Calculated properties

DFT-LDA run on tetragonal AlCu [P4/mmm, No. 123] (remark: doubtful: the cell and its end members may not have kept one structure) finished: mixing energy relative to Cu and Al in the Fm-3m structure = -167.0 meV per atom
SevenNet-0 (machine-learned potential) run on TaMoC2 [P-3m1] finished: elastic stiffness constant C44 = 116.1 GPa, Poisson's ratio from the Hill-averaged bulk and shear moduli = 0.334, polycrystalline P-wave velocity = 6.388 km s⁻¹, polycrystalline shear wave velocity = 3.192 km s⁻¹, elastic-constant Debye temperature T_D = 476.1 K
DFT (PBEsol) run on rhombohedral Ba2NH (barium nitride hydride) [R-3m, No. 166], (0001) in-plane biaxial strain of +0.5% finished: a-axis length = 3.987 angstrom, unit cell dimension c = 20.37 angstrom, D_calc = 5.146 g cm⁻³, mean nearest-neighbour distance = 2.804 angstrom, shortest N–neighbor distance in the first coordination shell = 2.744 angstrom, maximum first-shell bond length around nitrogen = 2.744 angstrom; vs experimental value: unstrained Ba2NH (R-3m): a = 4.026, c = 20.493 Å (293 K, diffraction)
hybrid DFT (HSE06) run on tetragonal ordered In0.25Al0.75P [P-4m2, No. 115] finished: theoretical minimum direct band gap = 2.279 eV